First-principles data

tetragonal Heusler Rh2FeSn; DFT-r2SCAN; maximum magnetic moment on an individual atom 3.39 μ_B; μ_0M_s 0.81 T; spin polarization ratio at the Fermi energy (absolute value) 8 %; energy advantage of parallel spin alignment over the best alternative arrangement 127 meV per magnetic atom [lab value: saturation moment per atom 0.925 μB]
Ag2CoO5 (10-1) surface (C2/c); DFT-r2SCAN (remark: on (10−1), next to O); r2SCAN energy of H2 fragments coadsorbed on neighboring sites -4.21 eV
Mg3AgAu6 (101) surface (P21/m); RPBE; RPBE adsorption energy of H 0.174 eV; DFT-RPBE CO adsorption energy -0.05 eV; difference in adsorption energy (H minus CO) calculated with the RPBE functional 0.22 eV
Pd4CdSi2 (P42/mnm), (001) surface; DFT-r2SCAN; work function Φ 4.25 eV
Y4SiC2 (Cmcm); r²SCAN+rVV10 (remark: the magnetic order is undecided); net magnetic moment μ 0.06 μB/atom
SrMgSn (Pnma); DFT-r2SCAN; volume 29.6 Å³ per atom [lab value: volume 29.35 Å³/atom (diffraction)]
rhombohedral BiFeO3; r²SCANh; maximum magnetic moment on an individual atom 3.88 μ_B; μ_0M_s 0.00 T; energy advantage of parallel spin alignment over the best alternative arrangement -219 meV per magnetic atom [lab value: ordered moment 3.7 μB (perovskite, for Fe, neutron diffraction); BiFeO3 (R3c): saturation magnetisation 0.03213 T (298 K, weak ferromagnetism of thin film, fields up to 10 kOe, VSM)]
pyrite-type Ir3Te8 (R-3); r²SCAN+rVV10; volume 24.5 Å³ per atom
GaSiO3 (C2/c); DFT-r2SCAN; elastic shear modulus 62 GPa; Young's modulus (Y) 161 GPa
CsCl-type LaTl (321) surface; DFT-r2SCAN; E_surf 0.78 J m-2
Cu6MoO8 (Pm-3); DFT-r2SCAN; B0 168 GPa
Ag2HgSiSeS3 (Pmn21); DFT-HSE06; calculated min. direct gap 1.39 eV
YCuSi2 (Cmcm); DFT-r2SCAN; B0 114 GPa
MnO2 (110) surface (I4/m); the study of adsorption in HSE06 (starting from r²SCAN's structures); HSE06 adsorption energy of OH 1.80 eV
Tm3Mg3ZnGa2 (P-62m); DFT-r2SCAN (remark: 4f moments left out); net magnetic moment μ 0.00 μB/atom
Pd2Cu2H (P4/mmm); r²SCAN+rVV10; formation enthalpy -0.09 eV atom⁻¹
Na2Zn2O3 (P43212); DFT-r2SCAN; ρ 4.21 g/cm³; decomposition energy (negative if stable) -16 meV/atom; E_coh 3.53 eV atom⁻¹
ErAuGe (10-12) surface (P63mc); DFT-r2SCAN; E_surf 1.19 J m-2
ordered In1.5Al0.5O3 (R-3), neutral O monovacancy (V_O); DFT-r2SCAN; vacancy-induced change in total magnetic moment 0.00 μ_B
Rh3Cu2Sb (0001) surface (P-3m1); r²SCAN+rVV10; E_surf 2.15 J m-2
pyrochlore Nd2Zr2O7 (211) surface; DFT-r2SCAN; E_surf 1.80 J m-2
Ag2CuPTe4 (I-4); HSE06 with spin-orbit coupling; minimum direct gap minus fundamental gap from HSE06 with spin-orbit coupling 0.02 eV; SOC-induced band gap narrowing (HSE06) 0.16 eV
Zr4AuIn3 (P4/mmm), (110) surface; DFT-r2SCAN; E_surf 1.39 J m-2
Sn4GeTe4Se (11-20) surface (R3m); r²SCAN+rVV10; E_surf 0.41 J m-2